Calculations on α-Bi$_2$SeO$_5$ (ε$_{biax}$ = +1.5% in the (001) plane) with M06-HF yield a theoretical energy gap of 10.32 eV.
Calculations on trigonal Sc$_3$As$_2$S (P-3m1, #164) with DFT (r2SCAN) yield an electron-phonon resistivity at 300 K of 19.2 μΩ-cm.
Calculations on RbCdClBr2 (P21/m) with DFT (LDA) (remark: doubtful: it includes the strain energy of another functional's geometry) yield a formation energy from the elements of -1.50 eV atom⁻¹.
Calculations on rock-salt AlAs (Fm-3m, #225) with DFT (r2SCAN) yield an atomic volume of 18.2 Å^3/atom. As measured, AlAs (F-43m) has a volume of 22.67 Å³/atom (diffraction).